Simulation summary

[HSE06@PBE] ordered YIn0.5Ga0.5S3 (#187): theoretical smallest direct gap = 1.406 eV
[GLLB-SC] As2 Ga3 P1 (#156): theoretical smallest direct gap = 1.508 eV
[HSE06@PBE] cadmium mercury fluoride (Cd2HgF6) (#164): theoretical smallest direct gap = 3.915 eV
[HSEsol] H2 Li1 N1 (#138): theoretical smallest direct gap = 4.854 eV
[GW (G0W0@PBE)] Y2ScAlO6 (P-6m2), at 6 GPa: theoretical smallest direct gap = 5.525 eV
[DFT (r2SCAN)] ordered Zn0.5Cd0.5Se0.25Te0.75 (#5): theoretical smallest direct gap = 1.298 eV
[HSE06@PBE] yttrium indium gallium oxide (YInGa2O6) (#164), +3% biaxial strain in the (0001) plane, other dimensions held: theoretical smallest direct gap = 3.264 eV
[HSE06@PBE] ordered GeS0.25Se0.5Te0.25 (#6), +1% uniaxial strain along [010]: theoretical smallest direct gap = 0.849 eV
[DFT (r2SCAN)] tausonite (strontium titanium trioxide), +1% biaxial strain in the (001) plane, other dimensions held: theoretical smallest direct gap = 2.682 eV; vs experimental value: unstrained SrTiO3 (perovskite, Pm-3m): smallest direct gap 3.75 eV (ellipsometry)
[HSE06@PBE] strontium hafnium oxide (#127): theoretical smallest direct gap = 5.723 eV; vs experimental value: SrHfO3 (Pnma): band gap 6.1 eV (film, spectroscopic ellipsometry)
[B3LYP] SiZrO4 (P-4m2), at 3 GPa: theoretical smallest direct gap = 4.413 eV
[PBE+D3(BJ)] ordered GaSe0.25S0.75 (#156), +1.5% biaxial strain in the (0001) plane: theoretical smallest direct gap = 1.051 eV
[HSE06@PBE] ordered W0.75Mo0.25Se2 (#25), +0.8% uniaxial strain along [100]: theoretical smallest direct gap = 1.567 eV
[AM05] zirconium tin oxide (Zr2Sn3O10) (#65): theoretical smallest direct gap = 2.173 eV
[DFT-PBEsol] HgF2 (Fm-3m), at 2.5 GPa: theoretical smallest direct gap = 0.762 eV
[DFT-PBE] ordered AlTa0.5Nb0.5O4 (#8), -2.4% biaxial strain in the (010) plane: theoretical smallest direct gap = 3.974 eV
[hybrid DFT (HSE06)] Li4TiO4 (Cmcm), +2.25% shear strain between [001] and [010]: theoretical smallest direct gap = 6.515 eV
[GLLB-SC] rubidium aluminate (#227), +0.8% biaxial strain in the (001) plane: theoretical smallest direct gap = 7.168 eV
[HSE06@PBE] potassium bismuth hafnium oxide (KBiHf2O6) (#25), at 7.5 GPa: theoretical smallest direct gap = 5.240 eV
[PBE0] indium aluminum phosphide (InAl5P6) (#156), on the lattice of InAl5As6: theoretical smallest direct gap = 3.022 eV
[DFT-PBE] ordered In0.75Ga0.25N (#12): theoretical smallest direct gap = 0.977 eV
[HSE06@PBE] C2 Hf1 Si1 (#160), +1.5% uniaxial strain along [1-100], other dimensions held: theoretical smallest direct gap = 2.135 eV
[HSE06@PBE] ordered Ga0.5Al0.5Sb0.25As0.75 (#8), +2.25% biaxial strain in the (010) plane: theoretical smallest direct gap = 0.753 eV
[HSE03] ε-iron monosilicide, +1.6% uniaxial strain along [111], other dimensions held (remark: doubtful: the step to a band edge, which was taken from another method's bands, may not hold here): theoretical smallest direct gap = 1.120 eV; vs experimental value: unstrained FeSi (P213): smallest direct gap 0.08 eV (single crystal, 4.2 K, infrared reflectivity and THz spectroscopy)